Calculated properties

Hf2Zr2O (space group P-3m1) by HSE06 (remark: without LO-TO splitting) => highest-frequency Γ mode without LO–TO splitting 429 cm⁻¹
K2LiTlI4 (space group P2/m) by TASK (remark: doubtful) => effective mass of electrons 0.68 m_0
GaAl2N3 (space group P3m1), ε = -3% along [0001], all other strain components zero by PBEsol => energy difference ΔE with respect to the unstrained lattice 13.63 meV per atom, longitudinal stress in uniaxial tension (+) or compression (−) -13.19 GPa
infinite-layer LaNiO2 by r²SCAN => net magnetization 0.23 Bohr magnetons per atom
HfTiBS (space group P6_3mc) by PBEsol => volume 14.2 Å3/atom
Hg4Se3Te (space group R3m), -2.4% isotropic strain within the (11-20) plane by r²SCAN => length of lattice vector a 4.392 angstrom, c lattice constant 42.48 angstrom, calculated density 8.001 g/cc, average nearest-neighbor distance 2.674 angstrom, minimum distance from Te to its nearest neighbors 2.773 angstrom, longest Te bond length in the first coordination shell 2.814 angstrom
Ta2V2CN (space group P-3m1) by r²SCAN => near-Fermi-level density of states (DOS, window half-width ≈ 0.2 eV) 0.470 states/eV per atom, direction-averaged Drude plasma frequency 4.153 eV, bare in-plane plasma frequency ωp,ab 4.113 eV, unscreened plasma frequency along c 4.232 eV, bulk resistivity × MFP, directional mean 13.18 10⁻¹⁶ Ω m², in-plane ρ0 × λ (⊥ c) 12.61 10⁻¹⁶ Ω m²
Ca2Au2AsBi (space group P3m1) by r²SCAN => compression modulus 51 GPa
V2Nb2CN3 (space group P4mm) by PBEsol => calculated bandgap energy 0.00 eV
W3MoRu2 (space group Cmmm), keeping the Nb3MoRu2 lattice by HSE06 => near-Fermi-level density of states (DOS, window half-width ≈ 0.2 eV) 0.654 states/eV per atom
Ba2MnZn2As2O2 (space group I4/mmm), biaxially strained by +1% in the (001) plane, cell otherwise fixed by AM05 => near-Fermi-level density of states (DOS, window half-width ≈ 0.2 eV) 0.214 states/eV per atom, spin polarization around the Fermi energy -58.89 %, largest local spin magnetic moment μ_spin 4.218 μB
Sn2PbSi5 (space group P-42m) by HISS => calculated minimum vertical band gap 0.748 eV, G_Hill 50.07 GPa, Hill-averaged Young's modulus 122.6 GPa, elastic tensor component C11 123.5 GPa, elastic tensor component C12 48.83 GPa, elastic tensor component C13 49.76 GPa
LiAlSe2 (space group P-4m2) by PET-MAD-S 1.6 (machine-learned potential) => elastic tensor component C44 22.87 GPa, Voigt-Reuss-Hill Poisson ratio ν_VRH 0.277, longitudinal wave speed cL in a polycrystal 4.504 km s⁻¹, polycrystalline transverse sound velocity 2.501 km s⁻¹, elastic Debye temperature θD 291.9 K
B1 CdS, +0.5% isotropic strain within the (110) plane by HISS (remark: without LO-TO splitting) => highest-frequency Γ mode without LO–TO splitting 128 cm⁻¹; vs measured: CdS (F-43m): highest zone-centre phonon 246 cm⁻¹ (film, 4.1 nm, 100 K, in situ resonant Raman)
HfZr4TiSn2 (space group C2/m) by r²SCAN => E_form -0.34 eV atom⁻¹
Hf2RuRh (space group Fm-3m) by r²SCAN => calculated density 13.77 g/cc, average nearest-neighbor distance 2.801 angstrom, length of lattice vector a 6.468 angstrom, mean Hf-site bond distance (CN = 8) 2.801 angstrom
Ga2AlN3 (space group I-4m2), at 2.5 gigapascals by r²SCAN => change in cell volume -1.187 %
B2ClBr5 (space group Pm) by rVV10 => compression modulus 10 GPa
Hg4SSe2Te (space group P4/mmm), on the lattice of Pb4SSe2Te by LDA => near-Fermi-level density of states (DOS, window half-width ≈ 0.2 eV) 0.750 states/eV per atom
zinc-blende BP, -0.8% axial strain in the [001] direction by PET-MAD-S 1.6 (machine-learned potential) => volume 11.6 Å3/atom; vs measured: unstrained BP (F-43m): volume 11.68 Å³/atom (diffraction)
Cu2CdI4 (space group I-42m) by PBEsol => E_form -0.49 eV atom⁻¹
Y2CrN3 (space group C2/m) by PBEsol+DMFT => largest long-lived d-shell local moment in the paramagnetic state 2.966 μB, max. instantaneous d moment 3.178 μB
KPbSb (space group P4/nmm) by PBEsol (remark: without LO-TO splitting) => highest-frequency Γ mode without LO–TO splitting 105 cm⁻¹
TiTaGaAl (space group Pmmm) by HSE06 (remark: without LO-TO splitting) => highest-frequency Γ mode without LO–TO splitting 331 cm⁻¹